Computed values

We ran PET-OMat-S (machine-learned potential) on TlMnAsI6 in P312 and found that its cell volume per atom is 42 Å^3/atom. When NbPo2H in R3m is calculated with rev-vdW-DF2, the cell volume per atom is 23 Å^3/atom. Measurements on CaTiF6 (R-3m) find a volume of 16.99 Å³/atom (diffraction). When CaTiF₆ in Fm3̄m, No. 225 is calculated with PBEsol, the cell volume per atom is 17 Å^3/atom. When Sc₃Ru₂Al in P4/mmm, No. 123 is calculated with r2SCAN, the cell volume per atom is 17 Å^3/atom.